compound & symmetry & lab value & theory & remark & result \\
\hline
Al$_{0.0625}$In$_{0.9375}$P/AlSb$_{0.625}$P$_{0.375}$ grown on InP(001) & - & - & HSE06 + spin-orbit coupling & - & conduction-band edge of the second layer above that of the first layer 0.405 eV; valence-band edge of the first layer above that of the second layer -0.505 eV; computed band gap of the first layer 1.48 eV; computed band gap of the second layer 1.38 eV \\
HfO$_2$ with a Ca$_3$Pt overlayer & - & - & r2SCAN with HSE06 band edges & a learned potential made the glass; doubtful & φ$_{Bp}$ 4.57 eV \\
HfSeS/PtS$_2$ bilayer & - & - & HSE06 with r2SCAN's spin-orbit shift & - & computed band gap of the bottom layer 2.62 eV; computed band gap of the top layer 1.41 eV \\
TaN(10$\bar{1}$1) [P$\bar{6}$2m]/cubic Bi$_4$Si$_3$O$_{12}$(100) stack & - & - & r2SCAN+rVV10 & - & shortest nearest-neighbour distance across the interface 1.94 Å; interfacial dipole shift -0.752 eV \\
Heusler Co2FeGe & Fm-3m & saturation moment per atom = 1.525 μB (polycrystal, magnetometry) & DFT (r2SCAN) & - & total magnetic moment per atom 1.50 μ_B/atom \\
arsenene monolayer/Cd(0001) & - & - & r2SCAN+rVV10 with HSE06 band edges & this method failed a lab check: a barrier's change between two contacts, against spectra & φ$_{Bn}$ 0.488 eV; φ$_{Bp}$ 1.62 eV \\
fcc Ag(100)/InSe(0001) [P$\bar{6}$m2] stack & - & - & r2SCAN+rVV10 & - & shortest nearest-neighbour distance across the interface 2.80 Å; interfacial dipole shift 0.00822 eV \\
Zr$_2$Ni$_2$Si$_3$ & C2/m & - & DFT (r2SCAN) & the crystal is unstable & negative of the reaction energy with solid Cu 1.68 eV per Cu atom \\